Relaxed structures from a DFT study of Zn on Y's site in Y2O3 (Ia-3)

They can include metastable forms and reference structures, such as a clean host or a free molecule. Learned potentials proposed many of the starting structures, and made any amorphous part.

A periodic cell (O48Y31Zn, charge -1), relaxed in r2SCAN with forces of up to 0.12 eV/Å left:
80
Lattice="0 0 -10.6087 0 10.6087 0 10.6087 0 0" pbc="T T T"
Y 5.307 5.301 -10.598
Y 7.95 7.606 -10.598
Y 2.681 8.316 -10.588
Y 5.276 10.571 -10.559
O 6.799 3.914 -9.573
O 1.503 6.686 -9.573
O 9.139 9.229 -9.576
O 3.731 1.332 -9.515
O 4.352 8.989 -9.324
O 9.566 1.499 -9.243
O 1.039 3.811 -9.245
O 6.372 6.766 -9.225
O 6.681 1.034 -9.115
O 3.921 4.243 -9.121
O 9.255 6.353 -9.11
O 1.419 9.615 -9.115
Y 5.28 2.615 -8.285
Y 0.042 7.975 -8.309
Zn 2.687 0.254 -8.196
Y 2.309 5.297 -7.961
Y 7.611 5.306 -7.959
Y 8.316 10.604 -7.966
Y 0.016 2.645 -7.624
Y 5.267 7.997 -7.605
O 1.426 1.026 -6.87
O 9.245 4.253 -6.805
O 3.923 6.307 -6.808
O 6.714 9.573 -6.813
O 6.371 3.813 -6.699
O 1.042 6.787 -6.691
O 9.581 9.108 -6.7
O 4.343 1.591 -6.607
O 9.145 1.371 -6.357
O 1.498 3.917 -6.356
O 6.8 6.679 -6.341
O 3.908 9.135 -6.224
Y 5.269 10.602 -5.362
Y 2.683 2.281 -5.343
Y 7.959 2.985 -5.313
Y 0.008 5.299 -5.31
Y 5.308 5.292 -5.317
Y 2.678 7.607 -5.313
Y 7.952 8.306 -5.313
Y 0.044 10.584 -5.342
O 6.815 1.377 -4.256
O 3.81 3.912 -4.264
O 9.119 6.68 -4.267
O 1.491 9.211 -4.261
O 1.038 1.48 -3.955
O 9.568 3.807 -3.933
O 4.274 6.769 -3.919
O 6.366 9.103 -3.921
O 3.922 1.033 -3.804
O 6.689 4.253 -3.817
O 1.375 6.328 -3.8
O 9.247 9.573 -3.832
Y 5.306 2.63 -3.008
Y 0.004 7.954 -3.003
Y 3.009 5.293 -2.656
Y 8.301 5.3 -2.658
Y 2.307 10.599 -2.668
Y 7.601 10.6 -2.662
Y 10.607 2.641 -2.322
Y 5.303 7.956 -2.31
O 9.231 1.037 -1.503
O 1.379 4.249 -1.498
O 6.685 6.34 -1.495
O 3.921 9.569 -1.509
O 6.333 1.478 -1.374
O 4.264 3.791 -1.375
O 9.561 6.796 -1.381
O 1.035 9.114 -1.38
O 1.495 1.379 -1.064
O 9.116 3.921 -1.049
O 3.809 6.671 -1.045
O 6.796 9.223 -1.033
Y 0.015 0.003 -0.01
Y 7.94 2.297 -0.01
Y 2.653 2.984 0
Y 0.003 5.308 -0.01

A periodic cell (O48Y31Zn, atomic moments summing to 0.9 μB), relaxed in r2SCAN with forces of up to 0.12 eV/Å left:
80
Lattice="0 0 -10.6087 0 10.6087 0 10.6087 0 0" pbc="T T T"
Y 5.296 10.598 -10.587
O 6.799 3.922 -9.571
O 1.494 6.682 -9.574
O 9.141 9.229 -9.577
O 3.734 1.313 -9.485
O 4.341 8.987 -9.295
O 9.572 1.496 -9.242
O 1.041 3.81 -9.241
O 6.351 6.792 -9.232
O 6.684 1.035 -9.123
O 3.923 4.238 -9.125
O 9.237 6.35 -9.11
O 1.427 9.599 -9.126
Y 5.301 2.63 -8.311
Y 0.031 7.966 -8.309
Zn 2.647 0.247 -8.205
Y 2.309 5.297 -7.962
Y 7.615 5.303 -7.958
Y 8.319 10.604 -7.964
Y 0.012 2.649 -7.622
Y 5.302 7.965 -7.577
O 1.442 1.034 -6.864
O 9.232 4.254 -6.809
O 3.926 6.319 -6.8
O 6.715 9.566 -6.804
O 6.354 3.793 -6.693
O 1.044 6.787 -6.693
O 9.585 9.109 -6.699
O 4.363 1.598 -6.602
O 9.148 1.371 -6.355
O 1.496 3.917 -6.353
O 6.807 6.668 -6.339
O 3.889 9.177 -6.278
Y 2.661 2.291 -5.321
Y 7.966 2.981 -5.306
Y 0.003 5.298 -5.312
Y 5.306 5.291 -5.306
Y 2.658 7.603 -5.316
Y 7.967 8.303 -5.31
Y 0.039 10.584 -5.338
Y 5.302 10.601 -5.335
O 6.816 1.373 -4.255
O 3.81 3.911 -4.263
O 9.122 6.679 -4.266
O 1.5 9.213 -4.264
O 1.043 1.48 -3.953
O 9.571 3.806 -3.934
O 4.265 6.782 -3.928
O 6.361 9.104 -3.925
O 3.928 1.03 -3.811
O 6.688 4.25 -3.816
O 1.38 6.331 -3.813
O 9.248 9.571 -3.83
Y 5.308 2.634 -3.005
Y 0.004 7.95 -3.005
Y 3.004 5.293 -2.657
Y 8.301 5.301 -2.66
Y 2.31 10.599 -2.666
Y 7.611 10.6 -2.66
Y 0 2.644 -2.323
Y 5.304 7.954 -2.312
O 9.232 1.038 -1.501
O 1.381 4.248 -1.492
O 6.683 6.344 -1.495
O 3.924 9.567 -1.49
O 6.335 1.48 -1.372
O 4.26 3.788 -1.374
O 9.563 6.796 -1.382
O 1.036 9.112 -1.384
O 1.5 1.375 -1.06
O 9.118 3.92 -1.052
O 3.809 6.674 -1.047
O 6.789 9.229 -1.029
Y 0.009 0.003 -0.014
Y 7.954 2.301 -0.009
Y 2.642 2.987 0
Y 5.302 5.296 -0.001
Y 10.606 5.304 -0.008
Y 7.96 7.611 0.001
Y 2.644 8.297 -0.009

A periodic cell (O48Y31Zn, charge +2, atomic moments summing to 0.9 μB), relaxed in r2SCAN with forces of up to 0.48 eV/Å left:
80
Lattice="0 0 -10.6087 0 10.6087 0 10.6087 0 0" pbc="T T T"
Y 5.301 0.078 -10.598
Y 7.968 2.313 -10.591
Y 2.623 3.003 -10.587
Y 5.3 5.291 -10.598
Y 10.601 5.303 -10.594
Y 7.971 7.61 -10.603
O 6.791 3.913 -9.556
O 9.112 9.226 -9.552
O 3.726 1.351 -9.511
O 1.477 6.696 -9.546
O 9.561 1.485 -9.216
O 1.04 3.83 -9.207
O 6.362 6.782 -9.217
O 1.366 9.604 -9.168
O 6.671 1.029 -9.095
O 3.921 4.269 -9.089
O 9.227 6.346 -9.095
O 4.271 9.062 -9.053
Zn 2.505 0.373 -8.285
Y 5.286 2.636 -8.316
Y 0.005 7.971 -8.287
Y 7.651 5.243 -7.963
Y 2.306 5.317 -7.949
Y 8.306 10.599 -7.948
O 3.82 9.492 -7.729
Y 0.006 2.647 -7.61
Y 5.478 7.817 -7.564
O 1.421 1.046 -6.829
O 9.228 4.227 -6.783
O 6.323 3.767 -6.661
O 3.937 6.452 -6.746
O 1.024 6.776 -6.66
O 9.565 9.106 -6.664
O 6.671 9.519 -6.747
O 4.37 1.547 -6.579
O 9.131 1.357 -6.329
O 1.508 3.923 -6.336
O 6.857 6.612 -6.315
Y 2.641 2.297 -5.291
Y 7.98 2.985 -5.286
Y 5.312 5.277 -5.256
Y 10.586 5.267 -5.302
Y 7.994 8.279 -5.263
Y 0.028 10.592 -5.318
Y 5.449 0.08 -5.249
Y 2.565 7.486 -5.227
O 1.601 9.224 -4.317
O 6.823 1.359 -4.233
O 3.813 3.911 -4.234
O 9.129 6.665 -4.235
O 1.059 1.469 -3.925
O 9.561 3.799 -3.914
O 4.251 6.8 -3.901
O 6.341 9.113 -3.905
O 3.968 0.998 -3.811
O 6.678 4.239 -3.791
O 1.387 6.323 -3.813
O 9.26 9.556 -3.794
Y 5.297 2.658 -2.96
Y 10.6 7.939 -2.986
Y 2.326 0.006 -2.634
Y 3.006 5.286 -2.604
Y 8.295 5.296 -2.628
Y 7.633 10.58 -2.601
Y 0.003 2.65 -2.304
Y 5.287 7.961 -2.263
O 9.218 1.054 -1.49
O 1.375 4.265 -1.478
O 6.674 6.354 -1.479
O 4.258 3.798 -1.351
O 9.571 6.807 -1.371
O 1.037 9.108 -1.405
O 3.91 9.566 -1.375
O 6.33 1.481 -1.348
O 1.491 1.377 -1.041
O 9.117 3.926 -1.026
O 3.798 6.692 -1.001
O 6.765 9.243 -0.988
Y 10.583 0.007 -0.013
Y 2.557 8.307 -0.011
